{"compound": "PbZn3Se3Te", "space_group": "Imm2", "method": "AK13", "calculated electronic band gap [eV]": 1.36}
{"compound": "HgLiCsTe2", "space_group": "I-4m2", "method": "LDA", "bulk elastic modulus [GPa]": 25}
{"compound": "SbPS", "space_group": "P4/nmm", "system": "keeping the SbPSe lattice", "method": "SCAN+rVV10", "average DOS within approximately ±0.2 eV of the Fermi level [states/eV per atom]": 0.368}
{"compound": "Pd6Zn2B", "space_group": "Fm-3m", "system": "keeping the Mg2Pd6B lattice", "method": "PBEsol", "bulk elastic modulus [GPa]": 149}
{"compound": "BiBaSbO6", "space_group": "P312", "method": "SevenNet-0 (machine-learned potential)", "enthalpy of formation [eV per atom]": -1.68}
{"compound": "AgLi3H4Se4", "space_group": "P2", "method": "PET-OMAD-S (machine-learned potential)", "remark": "doubtful: it relaxed to a cell whose proportions differ from the given one's by over 8%", "lowest ω_opt(Γ) (< 0 if imaginary) [cm⁻¹]": 39.98}
{"compound": "ZrAg2Rb2Se4", "space_group": "C222", "method": "PBE0", "calculated minimum direct band gap [eV]": 3.687, "median optical excitation energy [eV]": 6.964}
{"compound": "C2H6Cl5TaSe", "space_group": "Cmc2_1", "method": "LDA", "calculated minimum direct band gap [eV]": 2.064}
{"compound": "Co2Ti5", "space_group": "C2/c", "method": "HSE06", "calculated electronic band gap [eV]": 0.00}
{"compound": "SnBa", "space_group": "P6_3/mmc", "method": "HSE12s", "remark": "doubtful", "average DOS within approximately ±0.2 eV of the Fermi level [states/eV per atom]": 0.793, "average band velocity magnitude at EF [10⁵ m/s]": 6.000}
{"compound": "rhombohedral MoLu6O12", "method": "rMS-RPBEl", "remark": "doubtful", "me* [m₀]": 2.67}
{"compound": "HfSrBaS4", "space_group": "Cmmm", "system": "+1% (001) biaxial strain, out-of-plane dimension fixed", "method": "r²SCAN+SOC", "energy relative to the unstrained structure [meV per atom]": 2.370, "mean biaxial stress (tension positive) [GPa]": 1.386}
{"compound": "NbOBrI2", "space_group": "C2/m", "system": "+1% biaxial strain in the (010) plane", "method": "r²SCAN+D3(BJ)", "me* [m₀]": 2.12}
{"compound": "ordered Mg0.25Zn0.75S0.25Te0.75", "space_group": "Amm2", "method": "HSE06", "maximum distance from Zn to its first-shell neighbors [angstrom]": 2.700}
{"compound": "PbCd3S4", "space_group": "Pm", "method": "PET-OMat-S+D3(BJ) (machine-learned potential)", "remark": "without LO-TO splitting", "ω_max(Γ) [cm⁻¹]": 300}
{"compound": "TaRu7", "space_group": "Fm-3m", "method": "LDA", "remark": "doubtful: it includes the strain energy of another functional's geometry", "enthalpy of formation [eV per atom]": -0.01}
{"compound": "Li3MgRe2Pd18", "space_group": "I4mm", "method": "HSE03", "calculated electronic band gap [eV]": 0.00}
{"compound": "V2NiCoSb4", "space_group": "P-31m", "method": "r2SCAN", "density [g/cm^3]": 8.066, "mean nearest-neighbor separation [angstrom]": 2.581, "lattice parameter a [angstrom]": 6.493, "cell parameter along the c axis [angstrom]": 11.95}
{"compound": "TaZrScO6", "space_group": "P4_2nm", "system": "5 GPa", "method": "DD-RSH-CAM", "calculated minimum direct band gap [eV]": 6.065}
{"compound": "NbHfSr2Se6", "space_group": "P4/mmm", "method": "r2SCAN", "lattice parameter a [angstrom]": 5.134, "cell parameter along the c axis [angstrom]": 10.26, "density [g/cm^3]": 5.653, "mean nearest-neighbor separation [angstrom]": 2.771}
{"compound": "FeI4", "space_group": "I-42m", "method": "HSE06+D3(BJ)", "remark": "doubtful: it relaxed to a cell whose proportions differ from the given one's by over 8%", "average DOS within approximately ±0.2 eV of the Fermi level [states/eV per atom]": 0.427, "near-EF spin polarization [%]": 83.23, "highest spin magnetic moment among all atomic sites [Bohr magnetons]": 3.832}
{"compound": "WV2Ge2", "space_group": "P4/mbm", "method": "r2SCAN", "volume per atom [Å^3/atom]": 14.3}
{"compound": "ordered In0.8Ga0.2As0.8P0.2", "space_group": "R3m", "method": "mBEEF", "volume per atom [Å^3/atom]": 26.9}
{"compound": "YLaCs2O4", "space_group": "P2/m", "method": "SCAN0", "calculated electronic band gap [eV]": 4.63}
{"compound": "ordered Ga0.25Al0.75P0.75Sb0.25", "space_group": "R3m", "method": "MACE-MPA-0 (machine-learned potential)", "bulk elastic modulus [GPa]": 82}
{"compound": "Sc2TaC2", "space_group": "C2/c", "system": "-3% biaxial strain in the (001) plane, other dimensions held", "method": "PET-MAD-S 1.6 (machine-learned potential)", "energy relative to the unstrained structure [meV per atom]": 26.09, "mean biaxial stress (tension positive) [GPa]": -10.09}
{"compound": "FeCoPt", "space_group": "P63/mmc", "system": "at 1.5 GPa", "method": "EAM (force field)", "volume per atom [Å^3/atom]": 11.8}
{"compound": "NbAs", "space_group": "I4_1md", "system": "ε_[110] = -1.5%, uniaxial", "method": "HSEsol", "volume per atom [Å^3/atom]": 16.8, "observed": "unstrained NbAs (I41md): volume 17.39 Å³/atom (diffraction)"}
{"compound": "RhBaO3", "space_group": "P6_3/mmc", "method": "HSE06", "volume per atom [Å^3/atom]": 14.2}
{"compound": "Sr2Pd4As3", "space_group": "I-4m2", "system": "at 2 GPa", "method": "r2SCAN", "average DOS within approximately ±0.2 eV of the Fermi level [states/eV per atom]": 0.403}
{"compound": "Ni3PtSe6", "space_group": "R3", "method": "PBEsol+DMFT", "largest persistent d-electron local moment in the paramagnet [Bohr magnetons]": 0.151, "max. d-shell μ_inst [Bohr magnetons]": 1.020, "m*/m_band": 1.219}
{"compound": "Zn4Ag3CuLi", "space_group": "Imm2", "system": "(010) plane strained biaxially by +1%", "method": "r²SCAN+SOC", "calculated electronic band gap [eV]": 0.00}